{"compound": "rhombohedral cesium germanium trichloride", "system": "+0.75% axial strain in the [1-100] direction", "method": "SevenNet-l3i5 (machine-learned potential)", "atomic volume [Å³/atom]": 35}
{"compound": "orthorhombic La2Sc2FeRh", "space_group": "Pnma, orthorhombic", "method": "PBE", "lattice parameter along the a axis [Å]": 7.176, "unit cell dimension b [Å]": 4.554, "unit-cell parameter c [Å]": 17.13}
{"compound": "tetragonal potassium hexafluorotantalate (KTaF6)", "space_group": "P42/mcm, tetragonal", "method": "HSE06@PBE", "computed band-gap energy [eV]": 9.0}
{"compound": "α-tungsten(VI) oxide", "space_group": "P4/nmm, tetragonal", "system": "+0.75% biaxial strain parallel to (001)", "method": "PBEsol", "computed band-gap energy [eV]": 0.5, "experimental value": "unstrained WO3 (monoclinic, P21/c): band gap 2.8 eV"}
{"compound": "orthorhombic Na2Si2Se5", "space_group": "Cmcm, orthorhombic", "system": "-0.75% biaxial strain parallel to (100)", "method": "HSE06@PBE", "computed direct band gap [eV]": 3.544}
{"compound": "Hg3Sb", "space_group": "Pmm2", "system": "on the lattice of Ag3Sb", "method": "LDA", "lowest zone-center optical phonon frequency (negative if imaginary) [cm-1]": 46.95}
{"compound": "rutile tungsten dioxide", "space_group": "P42/mnm, tetragonal", "method": "PBE", "remark": "without LO-TO splitting", "highest-frequency Γ mode without LO–TO splitting [cm-1]": 704}
{"compound": "orthorhombic Ag3Cu3Sn2", "space_group": "Pmm2, orthorhombic", "system": "+0.75% biaxial strain parallel to (001)", "method": "revPBE+D3(BJ)", "computed band-gap energy [eV]": 0.0}
{"compound": "tetragonal Cs2SnZnBr6", "space_group": "I4/m, tetragonal", "method": "HSE06@PBE", "computed band-gap energy [eV]": 1.8}
{"compound": "fluorite zirconium dioxide", "method": "HSE06", "computed band-gap energy [eV]": 5.1, "experimental value": "band gap 5.8 eV (cubic fluorite, indirect)"}
{"compound": "orthorhombic ordered Ta0.5Nb0.5P", "space_group": "Imm2, orthorhombic", "system": "-1% axial strain in the [010] direction", "method": "MACE-MPA-0 (machine-learned potential)", "remark": "without LO-TO splitting", "highest-frequency Γ mode without LO–TO splitting [cm-1]": 313}
{"compound": "trigonal MgCd5S6", "space_group": "P31m, trigonal", "system": "+2% axial strain in the [0001] direction", "method": "GLLB-SC", "electron effective mass m* [m_0]": 0.20}
{"compound": "hexagonal CdGa2SiO6", "space_group": "P-6m2, hexagonal", "method": "PBEsol", "electronic DOS in a window of about ±0.2 eV centered on the Fermi energy [states/eV per atom]": 0.057}
{"compound": "monoclinic ordered Ge0.75Si0.25O2", "space_group": "P2, monoclinic", "system": "+1% equibiaxial strain in (001), other strain components zero", "method": "PBE0@PBE", "computed band-gap energy [eV]": 5.0}
{"compound": "rhombohedral ordered Sn0.5Ge0.5S0.5Te0.5", "space_group": "R3m, rhombohedral", "system": "-3.6% equibiaxial strain in (0001), other strain components zero", "method": "PBEsol", "lowest zone-center optical phonon frequency (negative if imaginary) [cm-1]": 83.77}
{"compound": "triclinic ordered ZnSn0.5Si0.25Ge0.25N2", "space_group": "P1, triclinic", "system": "-1% biaxial strain parallel to (001)", "method": "SevenNet-0 (machine-learned potential)", "atomic volume [Å³/atom]": 12}
{"compound": "monoclinic TiWTa2", "space_group": "C2/m, monoclinic", "system": "C2/m ordering, 67% unlike pairs", "method": "EAM (force field)", "ΔE relative to the C2/m ordered structure (44% unlike pairs) [meV per atom]": 7.581}
{"compound": "trigonal ordered Sn0.5Ge0.5", "space_group": "P3m1, trigonal", "system": "-2% biaxial strain parallel to (0001)", "method": "r2SCAN", "E_strain [meV per atom]": 10.12, "mean in-plane normal stress in the tension-positive convention [GPa]": -2.730}
{"compound": "monoclinic ordered Ge0.4375Si0.5625", "space_group": "Pm, monoclinic", "system": "-1.2% biaxial strain parallel to (010)", "method": "PBEsol", "remark": "doubtful: the gap is so narrow that the bands may be inverted", "directional harmonic mean hole mass ⟨1/mh*⟩⁻¹ [m_0]": 0.174}
{"compound": "tetragonal SrFe2SnO6", "space_group": "P4/mmm, tetragonal", "method": "PBE", "heat of formation [eV atom⁻¹]": -1.5}
{"compound": "orthorhombic ordered Zr0.5Ti0.5O2", "space_group": "Cmmm, orthorhombic", "system": "-1.5% axial strain in the [001] direction", "method": "LDA", "d_max from Zr to its first coordination shell [Å]": 2.093, "avg. transverse strain εT [%]": 0.508}
{"compound": "tetragonal silver(I) fluoride (AgF)", "space_group": "I4/mmm, tetragonal", "method": "rev-vdW-DF2", "atomic volume [Å³/atom]": 16, "experimental value": "AgF (Fm-3m): volume 14.89 Å³/atom (diffraction)"}
{"compound": "cubic Sr2HfPbO6", "space_group": "Fm-3m, cubic", "method": "r2SCAN", "remark": "doubtful", "electron effective mass m* [m_0]": 0.35}
{"compound": "beta-silicon nitride", "method": "PBEsol", "computed band-gap energy [eV]": 4.1, "experimental value": "Si3N4 (γ, spinel, Fd-3m): band gap 5.05 eV"}